DFT (r2SCAN) predicts that Ra3PtSn in Pnma, no. 62 has a volume of 45.5 Å³/atom.
r2SCAN+rVV10 gives K2SiSe3 in C2/m a volume of 30.1 Å³/atom.
r2SCAN+rVV10 gives Fr3AlCl6 in R-3c, no. 167 a volume of 36.7 Å³/atom.
DFT (r2SCAN) predicts that RaBa3Ta2O9 in P-6 has a volume of 18.1 Å³/atom.
DFT (r2SCAN) predicts that Ba2LaNbO6 in C2/m, no. 12 has a volume of 16.2 Å³/atom. Experimentally, Ba2LaNbO6 (C2/m) has a volume of 15.61 Å³/atom (300 K, diffraction).
DFT (r2SCAN) predicts that NaCu3CrS4 in P-43m, no. 215 has a volume of 19.4 Å³/atom.
DFT (r2SCAN) gives MgZrN2 in R-3m, no. 166 a volume of 11.4 Å³/atom.
DFT (r2SCAN) gives SrSbAs2 in C2/m, no. 12 a volume of 27.9 Å³/atom.
r2SCAN+rVV10 gives Ta4NiSe in P4/nmm, no. 129 a volume of 17.2 Å³/atom.
hybrid DFT (HSE06) predicts that YBiWO6 in C2/m, no. 12 has a volume of 13.4 Å³/atom.
r2SCAN+rVV10 gives NaAgFe2Se4 in Cm, no. 8 a volume of 25.3 Å³/atom.
DFT (r2SCAN) gives pyrite-type CdSe2 a volume of 24.8 Å³/atom.
r2SCAN+U predicts that Ba4Mn3O9 in Imm2, no. 44 has a volume of 14.9 Å³/atom.
DFT (PBE) gives KH3F4 in R-3c, no. 167 a volume of 13.4 Å³/atom. When it is measured, the volume is 11.86 Å³/atom (diffraction).
DFT (r2SCAN) gives Fr2TlAlF6 in Fm-3m, no. 225 a volume of 19.1 Å³/atom.
DFT (PBE) gives Be4Ni2N3 in P-3m1 a volume of 8.2 Å³/atom.
DFT (PBEsol) predicts that TiCrAs2 in P-6m2, no. 187 has a volume of 16.1 Å³/atom.
DFT (r2SCAN) predicts that orthorhombic dimanganese boride in Fddd, no. 70 has a volume of 9.2 Å³/atom. Experiment gives Mn2B (I4/mcm) a volume of 9.29 Å³/atom (diffraction).
DFT (r2SCAN) predicts that RbFeTi2O6 in Immm, no. 71 has a volume of 13.9 Å³/atom.
HSEsol predicts that SrRu2As2 in I4/mmm, no. 139 has a volume of 18.7 Å³/atom.
r2SCAN+D4 predicts that (Se5S3)(Br2)2 in Cm, no. 8 has a volume of 32.7 Å³/atom.
r2SCAN+rVV10 gives AuAlS2 in P3221 a volume of 20.5 Å³/atom.
hybrid DFT (HSE06) predicts that YCuGeS3 in Cmcm, no. 63 has a volume of 19.9 Å³/atom.
DFT (r2SCAN) predicts that Y3Hg2Ga4 in P-62m, no. 189 has a volume of 21.6 Å³/atom.
r2SCAN+rVV10 predicts that Mg5CdAs4 in P3m1, no. 156 has a volume of 21.2 Å³/atom.
r2SCAN+rVV10 predicts that Tl2HgTiSe4 in P2/m has a volume of 25.4 Å³/atom.
r2SCAN+rVV10 predicts that thorium titanate in C2/m, no. 12 has a volume of 12.8 Å³/atom. When it is measured, the volume is 12.86 Å³/atom (diffraction).
r2SCAN+rVV10 gives GdOBr in P4/nmm a volume of 20.3 Å³/atom.
r2SCAN+rVV10 gives FeNi2Pt in I4/mmm, no. 139 a volume of 12.1 Å³/atom.
r2SCAN+rVV10 gives AgPbAuS2 in C2/c a volume of 23.6 Å³/atom.
DFT (PBE) predicts that HfNbSnB in P-3m1, no. 164 has a volume of 17.6 Å³/atom.
DFT (r2SCAN) gives Ba2PtAlSi2 in P-6m2, no. 187 a volume of 26.8 Å³/atom.